Calculated properties

| formula | symmetry | case | theory | remark | result | experimental value |
|---|---|---|---|---|---|---|
| Ca2Ni3Cu | R-3m | - | DFT-r2SCAN | - | electron-phonon resistivity at 300 K 22.0 uOhm cm | - |
| Ag2BeGeSe4 | #82 | temperature: 300 K | DFT-r2SCAN | - | wavenumber below which modes carry 50% of the heat in a polycrystal with 100 nm grains 37 1/cm; wavenumber below which modes carry 90% of the heat in a polycrystal with 100 nm grains 103 1/cm | - |
| fluorite calcium fluoride | - | valence-band holes | r2SCAN + SOC | - | Seebeck coefficient at room temperature and a carrier concentration of 1e+18 cm⁻³ 753 μV K⁻¹; Seebeck coefficient at room temperature and a carrier concentration of 1e+19 cm⁻³ 555 μV K⁻¹; Seebeck coefficient at room temperature and a carrier concentration of 1e+20 cm⁻³ 358 μV K⁻¹; Seebeck coefficient at room temperature and a carrier concentration of 1e+21 cm⁻³ 173 μV K⁻¹ | - |
| Ge2As2Te5 | #164 | - | r2SCAN + SOC | The undoped crystal's own electrons and holes change the coefficient by 10 μV/K or more up to 10¹⁸ per cm³ at 300 K, up to 10¹⁹ at 600 K and up to 10²⁰ at 900 K, and the second set's often at heavier doping and lower temperature too. Those values hang on the gap, and on giving electrons and holes the same relaxation time. r2SCAN usually makes a gap too narrow. HSE06 gives these bands a gap of 0.37 eV | intrinsic electrical conductivity divided by the relaxation time at room temperature 0.098 ×10¹⁸ per Ω m s; intrinsic electrical conductivity divided by the relaxation time at 600 K 2.1 ×10¹⁸ per Ω m s; intrinsic electrical conductivity divided by the relaxation time at 900 K 7.5 ×10¹⁸ per Ω m s | - |
| SnIrS | #14 | - | DFT-r2SCAN | - | rms displacement of S along the a axis at 298 K 0.070 Å; RMS atomic displacement (S, b axis, 298 K) 0.068 Å; root mean square atomic displacement (S, ∥ c, 298 K) 0.070 Å | - |
| weberite-type Y3TaO7 | #20 | - | DFT-r2SCAN | - | Δa/a (%) per 1% ΔV/V 0.58; percentage b-axis strain at 1% volumetric strain 0.27; percent change in lattice parameter c per 1% change in volume 0.15 | - |
| K2SiP2 | #72 | temperature: 600 K | r2SCAN+rVV10 | - | median phonon MFP for thermal transport 5.9 nm; thermal-conductivity-weighted median phonon group velocity 3.1 km/s; median lifetime of heat-carrying phonons 1.9 ps | - |
| SrGa4O7 | #31 | valence-band holes | HSE06 + SOC | - | Seebeck coefficient at 600 K and a carrier concentration of 1e+18 cm⁻³ 786 μV K⁻¹; Seebeck coefficient at 600 K and a carrier concentration of 1e+19 cm⁻³ 588 μV K⁻¹; Seebeck coefficient at 600 K and a carrier concentration of 1e+20 cm⁻³ 389 μV K⁻¹; Seebeck coefficient at 600 K and a carrier concentration of 1e+21 cm⁻³ 188 μV K⁻¹ | - |
| CuGaTe2 (copper gallium telluride) | #160 | temperature: 300 K | r2SCAN+rVV10 | - | force from third-order IFCs as % of that from second-order IFCs at classical thermal displacements 23; percent 4-phonon contribution to τ⁻¹ of heat-carrying phonons 15; 100 × κC/(κP + κC) 1 | - |
| FeAl2TeO8 | #65 | - | r2SCAN+U | - | mean on-site interatomic force constant (IFC) for Fe 521 N/m; mean on-site interatomic force constant (IFC) for Al 288 N/m; mean on-site interatomic force constant (IFC) for Te 758 N/m; mean on-site interatomic force constant (IFC) for O 288 N/m | - |
| škáchaite (CaCo(CO3)2) | - | temperature: 300 K | r2SCAN+U | - | a-axis κph within one 100 nm crystallite 4.7 W/(m K); single-grain lattice thermal conductivity κl (b axis, 100 nm grain) 4.7 W/(m K); lattice thermal conductivity along the c axis within a single 100 nm grain 3.5 W/(m K) | - |
| Ti3O3N2 | #8 | - | DFT-r2SCAN | - | mean on-site interatomic force constant (IFC) for Ti 304 N/m; mean on-site interatomic force constant (IFC) for O 212 N/m; mean on-site interatomic force constant (IFC) for N 269 N/m | - |
| CaSnTeO6 | #149 | - | DFT-r2SCAN | signs depend on the cell's orientation | piezoelectric coefficient d14 -1.1 pC/N; piezoelectric coefficient d22 1.2 pC/N | - |
| YBiSe3 | #11 | valence-band holes | HSE06 + SOC | - | Seebeck coefficient at 900 K and a carrier concentration of 1e+18 cm⁻³ 580 μV K⁻¹; Seebeck coefficient at 900 K and a carrier concentration of 1e+19 cm⁻³ 411 μV K⁻¹; Seebeck coefficient at 900 K and a carrier concentration of 1e+20 cm⁻³ 222 μV K⁻¹; Seebeck coefficient at 900 K and a carrier concentration of 1e+21 cm⁻³ 98 μV K⁻¹ | - |
| ZnO (zinc oxide) | #186 | valence-band holes | r2SCAN + SOC | The undoped crystal's own electrons and holes change the coefficient by 10 μV/K or more up to 10¹⁸ per cm³ at 900 K, and the second set's often at heavier doping and lower temperature too. Those values hang on the gap, and on giving electrons and holes the same relaxation time. r2SCAN usually makes a gap too narrow. HSE06 gives these bands a gap of 2.42 eV | Seebeck coefficient at 600 K and a carrier concentration of 1e+18 cm⁻³ 743 μV K⁻¹; Seebeck coefficient at 600 K and a carrier concentration of 1e+19 cm⁻³ 545 μV K⁻¹; Seebeck coefficient at 600 K and a carrier concentration of 1e+20 cm⁻³ 349 μV K⁻¹; Seebeck coefficient at 600 K and a carrier concentration of 1e+21 cm⁻³ 170 μV K⁻¹ | - |
| Cs2Pt (cesium platinide) | #194 | valence-band holes | r2SCAN + SOC | The undoped crystal's own electrons and holes change the coefficient by 10 μV/K or more up to 10¹⁸ per cm³ at 900 K, and the second set's often at heavier doping and lower temperature too. Those values hang on the gap, and on giving electrons and holes the same relaxation time. HSE06 gives these bands a gap of 2.17 eV; The holes are so heavy that they may hop rather than move in bands, which the calculation assumes | Seebeck coefficient at room temperature and a carrier concentration of 1e+18 cm⁻³ 780 μV K⁻¹; Seebeck coefficient at room temperature and a carrier concentration of 1e+19 cm⁻³ 582 μV K⁻¹; Seebeck coefficient at room temperature and a carrier concentration of 1e+20 cm⁻³ 387 μV K⁻¹; Seebeck coefficient at room temperature and a carrier concentration of 1e+21 cm⁻³ 210 μV K⁻¹ | - |
| MoO2Te | #2 | temperature: 300 K | r2SCAN+U | - | wavenumber below which modes carry 50% of the heat in a polycrystal with 100 nm grains 97 1/cm; wavenumber below which modes carry 90% of the heat in a polycrystal with 100 nm grains 231 1/cm | - |
| tetragonal double perovskite Sr2GaSbO6 | - | valence-band holes | HSE06 + SOC | - | Seebeck coefficient at 600 K and a carrier concentration of 1e+18 cm⁻³ 789 μV K⁻¹; Seebeck coefficient at 600 K and a carrier concentration of 1e+19 cm⁻³ 590 μV K⁻¹; Seebeck coefficient at 600 K and a carrier concentration of 1e+20 cm⁻³ 392 μV K⁻¹; Seebeck coefficient at 600 K and a carrier concentration of 1e+21 cm⁻³ 196 μV K⁻¹ | - |
| Ba2SrSn2O7 | #139 | - | DFT-r2SCAN | - | NN Sn–O separation 2.03 Å; NN Ba–O separation 2.66 Å; NN Sr–O separation 2.85 Å | - |
| half-Heusler TiIrAs | F-43m | - | DFT-HSE06 | - | high-frequency relative permittivity 15.2; refraction index 3.90; birefringence δ 0.000; electronic zero-frequency reflectivity R(0) 0.350; clamped-ion polarisability 10.1 Å³ per formula unit | - |
| Zr2Co | I4/mcm | - | DFT-r2SCAN | - | Δa/a (%) per 1% ΔV/V 0.28; percent change in lattice parameter c per 1% change in volume 0.44 | - |
| ordered CdTe0.5Se0.5 | #156 | - | r2SCAN+rVV10 | - | average Cd vibrational frequency ωav 97 1/cm; average Te vibrational frequency ωav 110 1/cm; average Se vibrational frequency ωav 139 1/cm | - |
| Ag2GeO3 (silver metagermanate) | #19 | - | DFT-r2SCAN | - | elastic stiffness constant C11 120 GPa; elastic stiffness constant C12 80.7 GPa; elastic stiffness constant C13 91.5 GPa; elastic stiffness constant C22 91.1 GPa; elastic stiffness constant C23 78.5 GPa; elastic stiffness constant C33 115 GPa | - |
| LiIO3 (lithium iodate) | #173 | - | DFT-r2SCAN | - | high-frequency relative permittivity 3.44; ionic dielectric constant 4.14; refraction index 1.85; birefringence δ 0.130; electronic zero-frequency reflectivity R(0) 0.090; clamped-ion polarisability 7.15 Å³ per formula unit | electronic permittivity = 3.06 (along c, measured optical dielectric tensor), refractive index = 1.86 (single crystal), size of the birefringence = 0.1406 (α, single crystal, at 1060 nm) |